First-principles data

- ordered Hf0.5Zr0.25Ti0.25O2 (I-42m): DFT-PBE (remark: doubtful: it includes the strain energy of another functional's geometry) energy of formation -3.31 eV/atom
- BaNiF4 (Cmc2_1): DFT-PBEsol (remark: doubtful) hole mass (harmonic mean over directions) 9.331 m_e
- rock-salt InN: GFN1-xTB (tight binding) volume 14.4 Å³/atom; vs measured: InN (P63mc): volume = 15.39 Å³/atom (diffraction)
- BaMnAsCl (Cm), +3.6% biaxial strain in the (001) plane: vdW-DF-C09 volume 28.7 Å³/atom
- ordered ZnSe0.5Te0.5 (P-6m2): WC calculated band gap 0.00 eV; vs measured: ZnSe0.5Te0.5 (alloy, F-43m): band gap = 2.3 eV
- TiMo2ReTe8 (P-6m2): rev-vdW-DF2 volume 26.1 Å³/atom
- trigonal Te (P3_121): DFT (LDA) (remark: doubtful) shear modulus (Hill average) 26.45 GPa, Young's modulus (Hill average) 65.59 GPa, elastic constant C11 62.27 GPa, elastic constant C12 15.49 GPa, elastic constant C13 38.32 GPa, elastic constant C33 97.77 GPa; vs measured: shear modulus = 16 GPa (trigonal), Young's modulus = 41.3 GPa (298 K, crystallographic direction not reported), C11 = 32.7 GPa (trigonal, single crystal, constant electric field), C12 = 9.1 GPa (single crystal), C13 = 25 GPa (single crystal, 295 K, sound velocity), C33 = 71.7 GPa (single crystal)
- CsBaClBr2 (P4/mmm): LAK mean electron mass 0.43 m_e
- GaTaC2 (P6_3mc): DFT (r2SCAN) mean electron mass 0.56 m_e
- InAl2PAs2 (Imm2), +2.4% biaxial strain in the (010) plane: RPBE+D3 calculated smallest direct gap 1.069 eV
- Hg2MgTe3 (P3m1): AM05 (remark: doubtful: the k-mesh, or the interpolation on it, may be too coarse) elastic constant C44 9.47 GPa, Poisson's ratio (Hill average) 0.355, longitudinal speed of sound in a polycrystal 2.920 km/s, transverse speed of sound in a polycrystal 1.384 km/s, elastic Debye temperature 141.1 K
- ordered ZnGa0.5Al1.5O4 (Cm): mBJ (remark: doubtful) hole mass (harmonic mean over directions) 1.911 m_e